hafnium titanium niobium nitride (Hf<sub>4</sub>TiNbN<sub>6</sub>) (space group P3m1, #156) by r2SCAN -> volume 11.1 Å³/atom
rock-salt CdS by LDA -> volume 19.1 Å³/atom; vs measured: CdS (F-43m): volume = 24.81 Å³/atom (diffraction)
sodium silver thallium sulfide (Na<sub>2</sub>AgTl<sub>3</sub>S<sub>6</sub>) (space group C2/m, #12) by HSE06 -> volume 21.7 Å³/atom
Au4CuBi4 (space group I-42m) by r²SCAN+D3(BJ)+SOC -> volume 23.7 Å³/atom